Experimentally, unstrained SiC (P63mc) has a volume of 10.34 Å³/atom (diffraction). PBEsol predicts that wurtzite silicon carbide (-1.5% uniaxial strain along [0001]) has an atomic volume of 10 Å³ per atom. HSE06 predicts that Ba3Ca3Bi2SbH3 (space group R32) has a highest Γ-point phonon frequency of the simulation cell of 773.3 cm^-1 and an energy of mixing ΔE_mix (reference states: BaCaBiH and BaCaSbH, both in space group P-6m2) of 0.489 meV atom⁻¹. In the lab, unstrained MgTe (phase not stated) shows a density of 3.86 g/cm³. r2SCAN predicts that MgTe (magnesium telluride) (space group F-43m) (+1.6% biaxial strain in the (001) plane) has a density of 3.706 g/cc, a ⟨d_NN⟩ of 2.807 Å, a minimum first-shell distance around Te of 2.807 Å, a longest Te–X distance (X = first-shell neighbor) of 2.807 Å and an out-of-plane strain ε_⊥ for the (001) orientation of -2.179 %. PBEsol gives Cd4SSeTe2 (space group R3m) a formation energy per atom of -0.5 eV atom⁻¹. r2SCAN gives RuAl2 (space group Fddd) (-0.5% biaxial strain in the (100) plane) a longest Al–X distance (X = first-shell neighbor) of 2.723 Å and an out-of-plane strain ε_⊥ for the (100) orientation of 0.251 %. r2SCAN predicts that CdSn4SeTe4 (space group I4mm) has an electronic density of states near the Fermi level (within about 0.2 eV) of 0.090 states/eV per atom. PBEsol predicts that InAl3PAs3 (space group Pmm2) (-2% uniaxial strain along [010]) (remark: doubtful) has a mean high-frequency relative permittivity of 10.10 and a n_avg (long-wavelength limit, mean over directions) of 3.178. mBEEF gives intermetallic ScZrIr2 (space group Cmmm) an atomic volume of 17 Å³ per atom. TPSSh predicts that HfSi2O6 (space group Cm) (on the lattice of HfTi2O6) has a calculated energy gap of 3.4 eV. HSE06 predicts that the indium tin phosphide InSnP (space group F-43m) has a calculated energy gap of 0.0 eV. AM05 gives PbMg2SeTe2 (space group Cm) (remark: doubtful: it includes the strain energy of another functional's geometry) a formation energy per atom of -0.7 eV atom⁻¹. PBEsol gives intermetallic V3Pd6Zn2Cd (space group Cmmm) a calculated energy gap of 0.0 eV. PBEsol predicts that intermetallic ScIrAg6 (space group Fm-3m) has a formation energy per atom of 0.1 eV atom⁻¹. PBEsol gives intermetallic Mo2RuIr5Al4 (space group I4/mmm) (-1.6% uniaxial strain along [100]) an electronic density of states near the Fermi level (within about 0.4 eV) of 0.326 states/eV per atom, a strain-induced change in total energy of 3.924 meV atom⁻¹ and a longitudinal stress in uniaxial tension (+) or compression (−) of -5.765 GPa. As measured, H4NF (P63mc) has a volume of 10.17 Å³/atom (diffraction). LDA gives CsCl-type H4NF an atomic volume of 5 Å³ per atom. r2SCAN gives LiThNSe (space group R-3m) a min. optical phonon freq. at Γ (imag. as negative) of 83.18 cm^-1, a mean high-frequency relative permittivity of 6.092, a n_avg (long-wavelength limit, mean over directions) of 2.468 and a Δn (n_e − n_o) of -0.041.